Volume, by material and method

LaAuIn (P-62m)
- calculated, DFT-r2SCAN: 25.44 Å³/atom
- calculated, r2SCAN+rVV10: 25 Å³/atom
- calculated, DFT-PBEsol: 24.51 Å³/atom
- calculated, MACE-MPA-0 (machine-learned potential): 26.02 Å³/atom
- calculated, DFT-PBE: 25.88 Å³/atom
- experiment: 24.79 Å³/atom (diffraction)

Cs3Cu2Br5 (Pnma)
- calculated, r2SCAN+rVV10: 34.58 Å³/atom
- experiment: 35.68 Å³/atom (diffraction)

CdZn(SeCN)4 (I-4)
- calculated, DFT-r2SCAN: 22.07 Å³/atom
- experiment: 21.24 Å³/atom (291 K, diffraction)

C7H5N3O6 (P-1)
- calculated, HSE06+D3: 10.46 Å³/atom
- calculated, r2SCAN+rVV10: 9.95 Å³/atom
- calculated, DFT (LDA): 9.438 Å³/atom
- experiment: 10.99 Å³/atom (293 K, diffraction)

K2C2O4 (Pbam)
- calculated, revPBE: 15.9 Å³/atom
- calculated, MACE-MPA-0 (machine-learned potential): 15.15 Å³/atom
- calculated, DFT-PBE: 15 Å³/atom
- calculated, r2SCAN+rVV10: 13.79 Å³/atom
- calculated, DFT-r2SCAN: 14.18 Å³/atom
- experiment: 14.35 Å³/atom (diffraction)

Cs2AgNbSe4 (Fddd)
- calculated, DFT-PBEsol: 34 Å³/atom
- calculated, DFT-PBE: 37.11 Å³/atom
- calculated, DFT-r2SCAN: 36.17 Å³/atom
- calculated, HSEsol: 34.17 Å³/atom
- calculated, DFT-HSE06: 36.78 Å³/atom
- experiment: 34.89 Å³/atom (diffraction)

Li2PtAl (F-43m)
- calculated, DFT (LDA): 13.14 Å³/atom
- calculated, r2SCAN+SOC: 13.52 Å³/atom
- calculated, DFT-HSE06: 13.55 Å³/atom
- calculated, DFT-PBEsol: 13.45 Å³/atom
- calculated, rev-vdW-DF2: 13.72 Å³/atom
- experiment: 13.47 Å³/atom (diffraction)

AgVP2Se6 (C2)
- calculated, PBE+D3(BJ): 22.47 Å³/atom
- calculated, r2SCAN+D3(BJ): 23.14 Å³/atom
- calculated, rev-vdW-DF2: 23.23 Å³/atom
- calculated, DFT-PBE: 27.14 Å³/atom
- calculated, r2SCAN+rVV10: 23.52 Å³/atom
- experiment: 23.35 Å³/atom (diffraction)